Simulation summary

Q: What does HSE06 hybrid DFT give for Tl₂ThF₆ (space group P6̄2m, #189)?
A: The calculated band gap is 4.77 eV.

Task: estimate the HSE06 hybrid DFT result for Sr₃Zn₂O₄I₂ (space group I4/mmm, #139).
Answer: calculated band gap 1.90 eV

Q: What does r2SCAN+rVV10 give for RbCdSb (space group P6̄m2, #187)?
A: The calculated band gap is 0.34 eV.

Q: What does r2SCAN meta-GGA give for ZrNiGa (space group P6̄2m, #189)?
A: The calculated band gap is 0.00 eV.

Q: What does HSE06 hybrid DFT give for Ca₂CdP₂ (space group Cmc2₁, #36)?
A: The calculated band gap is 2.01 eV.
As measured, Ca2CdP2 (Cmc21) has an optical gap of 1.98 eV (at an unstated temperature, by optical measurements).

Task: estimate the HSE06 hybrid DFT result for corundum-type indium oxide (space group R3̄c, #167).
Answer: calculated band gap 2.78 eV
Experimentally, it has an optical gap of 3.7 eV (corundum (α)).

Q: What does HSE06 hybrid DFT give for V2SCl2 (space group R3m)?
A: The calculated band gap is 3.66 eV.

Task: estimate the DFT (PBEsol) result for YNi₄Be (space group P6/mmm, #191).
Answer: calculated band gap 0.00 eV

Q: What does r2SCANh give for Ra₂AcTaO₆ (space group R3̄, #148)?
A: The calculated band gap is 4.98 eV.

Task: estimate the HSE06 hybrid DFT result for CsNaAg₄Te₃ (space group P4/mmm, #123).
Answer: calculated band gap 1.15 eV

Task: estimate the HSE06 hybrid DFT result for SbP₆Cl₃ (space group P31m, #157).
Answer: calculated band gap 1.70 eV

Task: estimate the GW (G0W0@r2SCAN) result for KB₂F₇ (space group P2₁2₁2₁, #19) (start: r²SCAN).
Answer: calculated band gap 13.96 eV

Q: What does r2SCAN meta-GGA give for TlCu₂GaTe₄ (space group I4̄, #82)?
A: The calculated band gap is 0.00 eV.

Q: What does r2SCAN+rVV10 give for Li(NH₃)Br (space group P2₁/m, #11)?
A: The calculated band gap is 4.83 eV.

Task: estimate the HSE06 hybrid DFT result for CsLiMgI₄ (space group I4̄, #82).
Answer: calculated band gap 5.00 eV

Q: What does r2SCAN meta-GGA give for gallium(II) sulfide (GaS) (space group Pnnm, #58)?
A: The calculated band gap is 2.13 eV.
Experimentally, GaS (β) has a band gap of 2.5 eV (indirect).

Task: estimate the HSE06 hybrid DFT result for thallium chloride (TlCl) (space group Cmcm, #63).
Answer: calculated band gap 3.02 eV
In the lab, TlCl (Pm-3m) shows a band gap of 3.22 eV (indirect).

Task: estimate the DFT (PBE) result for silicon dicarbodiimide (Si(CN₂)₂) (space group P4̄n2, #118).
Answer: calculated band gap 4.40 eV

Q: What does HSE06 hybrid DFT give for KTl2LuF6 (space group Fm-3m)?
A: The calculated band gap is 5.98 eV.

Q: What does HSE06 hybrid DFT give for FeGa₃O₆ (space group Pm, #6)?
A: The calculated band gap is 3.25 eV.
Experiment gives Ga1.5Fe0.5O3 (alloy, C2/m) a band gap of 2.78 eV (film, doped, optical transmission).

Task: estimate the r2SCAN meta-GGA result for CaLuIr₃Al (space group P6̄m2, #187).
Answer: calculated band gap 0.00 eV

Q: What does HSE06 hybrid DFT give for Cs₂LuAlO₄ (space group P2₁, #4)?
A: The calculated band gap is 5.12 eV.

Q: What does r2SCAN meta-GGA give for LiMnAs (space group P4/nmm)?
A: The calculated band gap is 0.84 eV.

Q: What does HSE06 hybrid DFT give for ThMn₄As₄ (space group P2/m, #10)?
A: The calculated band gap is 0.19 eV.